Task: estimate the LAK result for tetragonal InH₂F [P4/mmm] (ε_[001] = -0.75%, uniaxial).
Answer: density of electronic states g(E) within roughly 0.2 eV on either side of the Fermi level 0.044 states/eV per atom

Q: What does PBE+D3(BJ) give for monoclinic GeSi₃C₃Sn [Pm] (-1.6% (010) biaxial strain)?
A: The density of electronic states g(E) within roughly 0.2 eV on either side of the Fermi level is 0.060 states/eV per atom.

Task: estimate the BLYP result for B2 RuTa [Pm-3m].
Answer: density of electronic states g(E) within roughly 0.2 eV on either side of the Fermi level 1.655 states/eV per atom and average electron speed at the Fermi level 3.206 10⁵ m/s

Q: What does GGA-PBEsol give for L21 YAu₂In?
A: The density of electronic states g(E) within roughly 0.2 eV on either side of the Fermi level is 0.410 states/eV per atom and the average electron speed at the Fermi level is 8.353 10⁵ m/s.

Q: What does DFT-LDA give for trigonal Hf₂TiSe₆ [P-3m1] (+1.6% (11-20) biaxial strain) (remark: doubtful)?
A: The density of electronic states g(E) within roughly 0.2 eV on either side of the Fermi level is 0.163 states/eV per atom.

Task: estimate the GGA-PBE result for Y2MnFeO6 [Fm-3m] (on the lattice of La2MnFeO6).
Answer: density of electronic states g(E) within roughly 0.2 eV on either side of the Fermi level 0.274 states/eV per atom, DOS spin polarization near E_F -99.60 % and highest spin magnetic moment among all atomic sites 3.439 μ_B

Task: estimate the r2SCAN meta-GGA result for orthorhombic PdNiGe₂ [Pmn2₁] (+2.4% (001) biaxial strain).
Answer: density of electronic states g(E) within roughly 0.2 eV on either side of the Fermi level 0.280 states/eV per atom

Task: estimate the GGA-PBE result for Fe2Pt3Ni3 [P4mm].
Answer: density of electronic states g(E) within roughly 0.2 eV on either side of the Fermi level 0.895 states/eV per atom, DOS spin polarization near E_F -58.34 % and highest spin magnetic moment among all atomic sites 3.036 μ_B

Task: estimate the DFT-LDA result for trigonal Al₂Cu [P-3m1] (+4.5% (11-20) biaxial strain).
Answer: density of electronic states g(E) within roughly 0.2 eV on either side of the Fermi level 0.267 states/eV per atom and average electron speed at the Fermi level 10.52 10⁵ m/s

Q: What does GGA-PBE give for orthorhombic AuCu₂Sn [Pmmn]?
A: The density of electronic states g(E) within roughly 0.2 eV on either side of the Fermi level is 0.271 states/eV per atom.

Q: What does TPSS give for hcp La (+0.8% (0001) biaxial strain)?
A: The density of electronic states g(E) within roughly 0.2 eV on either side of the Fermi level is 1.971 states/eV per atom.

Task: estimate the GGA-PBE result for orthorhombic ZrNb [Cmmm].
Answer: density of electronic states g(E) within roughly 0.2 eV on either side of the Fermi level 1.711 states/eV per atom and average electron speed at the Fermi level 4.234 10⁵ m/s

Q: What does MS2 give for HfZr3C3N [R3m] (+2.4% biaxial strain in the (0001) plane, other dimensions held)?
A: The density of electronic states g(E) within roughly 0.2 eV on either side of the Fermi level is 0.151 states/eV per atom.

Task: estimate the GGA-PBE result for trigonal CoNi₂Si₆ [P-3m1].
Answer: density of electronic states g(E) within roughly 0.2 eV on either side of the Fermi level 0.173 states/eV per atom

Q: What does GGA-PBEsol give for orthorhombic Ti₂Nb₂CoRu₃ [Fmmm] (-0.75% (100) biaxial strain) (remark: doubtful)?
A: The density of electronic states g(E) within roughly 0.2 eV on either side of the Fermi level is 1.127 states/eV per atom, the E_strain is 1.297 meV/atom and the half-trace of the in-plane stress tensor (compression negative) is -1.660 GPa.

Task: estimate the GGA-PBE result for HgZnSSe [P4/mmm].
Answer: density of electronic states g(E) within roughly 0.2 eV on either side of the Fermi level 0.297 states/eV per atom and average electron speed at the Fermi level 6.386 10⁵ m/s

Q: What does SCAN give for L10 FePd [P4/mmm]?
A: The density of electronic states g(E) within roughly 0.2 eV on either side of the Fermi level is 0.603 states/eV per atom, the average electron speed at the Fermi level is 5.401 10⁵ m/s, the DOS spin polarization near E_F is -58.08 % and the highest spin magnetic moment among all atomic sites is 3.217 μ_B.
In the lab, it shows an ordered moment of 3.01 μB (for Fe, extrapolated from room temperature to 0 K, by neutron diffraction).

Task: estimate the AM05 result for trigonal CoRhAsBi [P3m1].
Answer: density of electronic states g(E) within roughly 0.2 eV on either side of the Fermi level 0.726 states/eV per atom and average electron speed at the Fermi level 4.327 10⁵ m/s

Task: estimate the GGA-PBE result for tetragonal CaCuTiO₄ [I4mm] (keeping the SrCuTiO₄ lattice).
Answer: density of electronic states g(E) within roughly 0.2 eV on either side of the Fermi level 0.097 states/eV per atom

Task: estimate the PBE+D3(BJ) result for Au.
Answer: density of electronic states g(E) within roughly 0.2 eV on either side of the Fermi level 0.283 states/eV per atom, average electron speed at the Fermi level 13.44 10⁵ m/s, G_Hill 25.29 GPa, E_Hill 72.17 GPa, second-order elastic constant C11 183.0 GPa and second-order elastic constant C12 155.2 GPa
As measured, Au (Fm-3m) has a shear modulus of 28.2 GPa (polycrystal), a Young's modulus of 81 GPa (hard), a C11 of 192.44 GPa (single crystal, 296.5 K) and a C12 of 162.98 GPa (single crystal, 296.5 K).

Task: estimate the GGA-PBEsol result for rhombohedral Co₃PdFe₃ [R3].
Answer: density of electronic states g(E) within roughly 0.2 eV on either side of the Fermi level 0.868 states/eV per atom, DOS spin polarization near E_F -59.75 % and highest spin magnetic moment among all atomic sites 2.593 μ_B

Q: What does r2SCAN meta-GGA give for orthorhombic Ti₂VMoN₂ [Imm2]?
A: The density of electronic states g(E) within roughly 0.2 eV on either side of the Fermi level is 0.649 states/eV per atom.

Q: What does GGA-PBEsol give for orthorhombic Ag₅CuSn₂ [Pmm2]?
A: The density of electronic states g(E) within roughly 0.2 eV on either side of the Fermi level is 0.289 states/eV per atom.

Task: estimate the GGA-PBEsol result for rhombohedral Li₂NbOsO₆ [R-3].
Answer: density of electronic states g(E) within roughly 0.2 eV on either side of the Fermi level 0.470 states/eV per atom and DOS spin polarization near E_F 43.99 %